Calculated properties

With PBE, we obtain for monoclinic SnPb5S4Se2 (space group No. 12) a lattice parameter a of 22.23 angstrom, a b-axis lattice constant of 4.282 angstrom, a lattice parameter c of 7.414 angstrom, a crystallographic density D_x of 7.192 g cm⁻³, an avg. NN distance r_NN of 3.000 angstrom and a conventional-cell β of 109.5 degrees.
With Stillinger-Weber (force field), we obtain for orthorhombic ordered Zn0.75Hg0.25S0.5Se0.5 (space group No. 25) a K_0 of 76 GPa.
With PBE, we obtain for tetragonal ordered Zr0.5Ti0.5PdSn (space group No. 115) a C13 of 90.10 GPa, a C33 of 173.8 GPa, a C44 of 57.73 GPa, a Poisson's ratio (Voigt–Reuss–Hill average) of 0.310, a polycrystalline longitudinal sound velocity of 4.889 km/s and a polycrystalline transverse sound velocity of 2.565 km/s.
With PBEsol, we obtain for rhombohedral Ta3Hf2C5 (space group No. 166) (-0.5% [1-100] uniaxial strain) an average strain perpendicular to the loading direction of 0.110 %.
With PBE+D3(BJ), we obtain for MgHgTe10 (space group C2/m) a Te-site bond distance averaged over the first neighbor shell of 2.903 angstrom.
With PBE, we obtain for trigonal AlIn2P3 (space group No. 164) (P3m1 chemical order, 33% hetero-pairs) a V/N of 20 Å^3/atom.
With r2SCAN, we obtain for orthorhombic yttrium oxytungstate (space group No. 64) (lattice fixed to that of Bi2WO6) (remark: doubtful) a hole effective mass m_h* harmonically averaged over directions of 1.768 mₑ.
With PBE, we obtain for tetragonal In2Ni9La (space group No. 127) a lattice parameter a of 8.307 angstrom and a lattice parameter c of 4.874 angstrom. Measurements on In2Ni9La (P4/mbm) find a = 8.339, c = 4.877 Å (YNi9In2 type).
Calculations on tetragonal Ru2WTi (space group No. 123) with PBEsol yield a calculated electronic band gap of 0.0 eV.
With PBE+D3(BJ), we obtain for trigonal ReMoS2Te2 (space group No. 156) (biaxial ε_∥ = -1.5%, (0001) plane) a V/N of 20 Å^3/atom.
Calculations on tetragonal VWO4 (space group No. 119) (starting from the F222 structure) with LAK (remark: doubtful: it includes the strain energy of another functional's geometry) yield a ΔH_f of -2.4 eV atom⁻¹.
Calculations on CoPd3Ge2Si2 (space group Pm) with r2SCAN yield a V/N of 15 Å^3/atom.
With PBEsol+SOC, we obtain for Pb4As (space group I4/mmm) (+4.5% shear strain between [100] and [001]) a mean density of states in a window of roughly ±0.2 eV centred on E_F of 0.511 states/eV per atom.
Calculations on WMo7Ir5Pt3 (space group Pm) with r2SCAN+rVV10 yield a mean density of states in a window of roughly ±0.4 eV centred on E_F of 0.558 states/eV per atom.
With PBEsol, we obtain for cubic spinel germanium nitride (remark: doubtful) an energy difference ΔE with respect to the P31c phase of 60.20 meV per atom.
With PET-OMAD-S+D3(BJ) (machine-learned potential), we obtain for monoclinic Sc3InO6 (space group No. 6) a V/N of 12 Å^3/atom.
With SevenNet-0+D3(BJ) (machine-learned potential), we obtain for BeCdZnTe3 (space group P3m1) a min. optical phonon freq. at Γ (imag. as negative) of 26.47 cm-1.
With PBEsol, we obtain for hexagonal Ga2Er (space group No. 191) (biaxial ε_∥ = -1%, (10-10) plane) a V/N of 19 Å^3/atom. When unstrained Ga2Er (P6/mmm) is measured, the volume is 20.26 Å³/atom (diffraction).
With PBEsol, we obtain for rhombohedral MgPbSeTe (space group No. 160) an electron band mass of 0.22 mₑ.
With PBE+U, we obtain for orthorhombic Sn3InCoEu (space group No. 65) a V/N of 26 Å^3/atom.
With PET-MAD-S 1.6 (machine-learned potential), we obtain for hexagonal In3Ag3Al2 (space group No. 187) a C11 of 50.62 GPa, a C12 of 59.06 GPa, a C13 of 53.02 GPa, a C33 of 115.7 GPa and a C44 of 8.48 GPa.
With PBE+rVV10L, we obtain for CdZrO2Br2 (space group P4mm) an electron band mass of 0.42 mₑ.
With PBEsol, we obtain for orthorhombic Ge7C (space group No. 31) a ΔH_f of 0.3 eV atom⁻¹.
With CHGNet 0.3.0 (machine-learned potential), we obtain for tetragonal Hf2BiLiO6 (space group No. 121) (under an applied pressure of 8 GPa) a V/N of 13 Å^3/atom.
With PBE+D3(BJ), we obtain for ReSSe (space group P63mc) (at 4 GPa) a V/N of 17 Å^3/atom.
With PBE+D3(BJ), we obtain for rhombohedral ordered ZnS0.6Se0.4 (space group No. 160) (remark: doubtful: it includes the strain energy of another functional's geometry) a ΔH_f of -0.7 eV atom⁻¹.
Calculations on anti-La2O3-type Mg3Sb2 (+1.6% [0001] uniaxial strain) with PET-OMat-S (machine-learned potential) yield a V/N of 27 Å^3/atom. As measured, unstrained Mg3Sb2 (P-3m1) has a volume of 26.18 Å³/atom (diffraction).
With HSE06, we obtain for tetragonal MnTiSr2O6 (space group No. 123) (under an applied pressure of 8 GPa) (remark: not the ground state) a highest spin moment of any atom of 2.738 Bohr magnetons.
With PBEsol, we obtain for orthorhombic Al3YLa2O9 (space group No. 65) (biaxial ε_∥ = +1.6%, (001) plane) an electron band mass of 0.50 mₑ.
With PW91, we obtain for monoclinic ordered Hf0.5Ti0.5Si0.5Ge0.5 (space group No. 6) (biaxial ε_∥ = -3%, (001) plane) a mean density of states in a window of roughly ±0.2 eV centred on E_F of 0.363 states/eV per atom.
Calculations on W2Mo2S3Se5 (space group Cm) (+2% biaxial strain in the (100) plane, other dimensions held) with r2SCAN+D3(BJ) yield an avg. NN distance r_NN of 2.470 angstrom, a d_min(S–first shell) of 2.416 angstrom and a maximum distance from S to its first-shell neighbors of 2.444 angstrom.
With PET-OMat-S (machine-learned potential), we obtain for 4H-silicon carbide (space group No. 186) (P63mc configuration 2 prior to optimization) an energy difference ΔE with respect to the P3m1 phase of 2.20 meV per atom.